DFT results

r2SCAN+rVV10 run on Br3ClSr4Te2 [#8] finished: computed bandgap = 3.31 eV
DFT-HSE06 run on BrCd4IN2 [#166] finished: computed bandgap = 0.00 eV
r2SCAN+D3(BJ) run on nitrosyl fluoride (NOF) [#19], at 4.5 GPa (remark: doubtful: the cells may differ in a second way, such as a distortion that only some of them made, so their differences needn't come from the stated change) finished: computed bandgap = 3.23 eV
DD-RSH-CAM run on In2P2S2SeTe5 [#1], +1% uniaxial strain along [010] finished: computed bandgap = 1.55 eV
DFT-HSE06 run on rock-salt tin selenide, -4.5% uniaxial strain along [111] finished: computed bandgap = 0.00 eV; vs lab value: unstrained SnSe (phase not stated): band gap 0.9 eV (indirect, bulk)
DFT-HSE06 run on CuTiZr [#107] finished: computed bandgap = 0.00 eV
DFT-HSE06 run on Li6YLuAs4 [C2/m] finished: computed bandgap = 0.66 eV
RS-DDH run on Sr4TeSe3 [R-3m] finished: computed bandgap = 2.97 eV
DFT-HSE06 run on BaSrTe2 [P4/mmm], at 2 GPa finished: computed bandgap = 2.27 eV
r2SCAN+SOC run on BaPt5 [#191] finished: computed bandgap = 0.00 eV
DFT (LDA) run on KCuCl2 [R-3m] finished: computed bandgap = 2.94 eV
DFT-PBEsol run on CdNi6V [#123] finished: computed bandgap = 0.00 eV
N12-SX run on Cl6KMgRh [#149], on the lattice of RbMgRhCl6 finished: computed bandgap = 3.72 eV
vdW-DF2 run on SnBi2Se2Te2 [R3m] finished: computed bandgap = 0.00 eV
DFT-HSE06 run on C2HfNZr2 [#164], on the lattice of Zr2NbC2N finished: computed bandgap = 0.00 eV
DFT-r2SCAN run on AgCuHgS4Sn [#82] (remark: doubtful: the gap is so narrow that the bands may be crossed or inverted) finished: computed bandgap = 0.02 eV
HSE06+D3(BJ) run on Mo2ReSSe5 [#8], -0.8% biaxial strain in the (001) plane finished: computed bandgap = 0.00 eV
HISS run on silver arsenate (Ag3AsO4) [#218] finished: computed bandgap = 2.23 eV; vs lab value: band gap 1.55 eV (powder, diffuse reflectance)
DD-r2SCANH run on Zn4As2IBr [I-4], -0.8% biaxial strain in the (100) plane finished: computed bandgap = 2.56 eV
HSE03 run on BaMgS2 [#63] finished: computed bandgap = 3.04 eV
HSE12s run on alpha-calcium fluoride, -0.75% uniaxial strain along [111] finished: computed bandgap = 9.95 eV; vs lab value: unstrained CaF2 (fluorite, Fm-3m): band gap 12.0 eV
DFT-PBEsol run on As3Ga6P2Sb [#115] finished: computed bandgap = 0.44 eV
DFT-HSE06 run on AgAl2NaS4 [#82], -1% biaxial strain in the (001) plane finished: computed bandgap = 3.62 eV
mBEEF run on indium tantalate (InTaO4) [#12], on the lattice of InVO4 finished: computed bandgap = 4.51 eV
WC run on NbW2Pt3 [P4/mmm] finished: computed bandgap = 0.00 eV
DFT-HSE06 run on AlCdGaSSe2Te [#1] finished: computed bandgap = 2.64 eV
CAM-B3LYP run on AsSeI [P21/m] finished: computed bandgap = 3.88 eV
DFT-PBEsol run on strontium zirconate (SrZrO3) [#161] finished: computed bandgap = 3.70 eV
HISS run on H5InK2 [#123] finished: computed bandgap = 2.55 eV
vdW-DF2 run on Be3Zn2S5 [R3m] finished: computed bandgap = 2.89 eV
DD-PBE0+SOC run on LiS2Sc [#160] finished: computed bandgap = 2.94 eV
DFT-HSE06 run on Ag2GeMgTe4 [#121] finished: computed bandgap = 0.82 eV